Simulation summary

Task: estimate the PET-OMat-S (machine-learned potential) result for orthorhombic ordered Ag5Si0.5Ge0.5 (space group Imm2, #44).
Answer: transverse elastic wave velocity in the polycrystal 1.350 km/s and Debye temperature (elastic) 175.4 K

Task: estimate the PBEsol result for monoclinic Ag2ZnSiSe2S2 (space group Pc, #7).
Answer: transverse elastic wave velocity in the polycrystal 1.988 km/s and Debye temperature (elastic) 238.8 K

Q: What does GAM give for monoclinic ordered Ca2PCl0.5Br0.5 (space group P2/m, #10)?
A: The transverse elastic wave velocity in the polycrystal is 2.774 km/s and the Debye temperature (elastic) is 305.5 K.

Task: estimate the PBEsol result for orthorhombic Pb3CdSTe3 (space group Amm2, #38).
Answer: transverse elastic wave velocity in the polycrystal 1.536 km/s and Debye temperature (elastic) 161.2 K

Task: estimate the PBEsol result for tetragonal ordered Ta0.5Nb2.5Fe (space group I4/mmm, #139).
Answer: transverse elastic wave velocity in the polycrystal 2.471 km/s and Debye temperature (elastic) 330.4 K

Task: estimate the MACE-MPA-0 (machine-learned potential) result for monoclinic Sn4PbGeSi2 (space group Cm, #8).
Answer: transverse elastic wave velocity in the polycrystal 1.647 km/s and Debye temperature (elastic) 177.5 K

As measured, TiAl3 (I4/mmm) has a Debye temperature of 681 K (single crystal, 295 K, from elastic constants, ultrasonic velocities).
Q: What does r2SCAN give for L12 titanium trialuminide?
A: The transverse elastic wave velocity in the polycrystal is 4.797 km/s and the Debye temperature (elastic) is 634.4 K.

Q: What does PBEsol give for PtCu3 (space group I4/mmm)?
A: The transverse elastic wave velocity in the polycrystal is 2.251 km/s and the Debye temperature (elastic) is 326.0 K.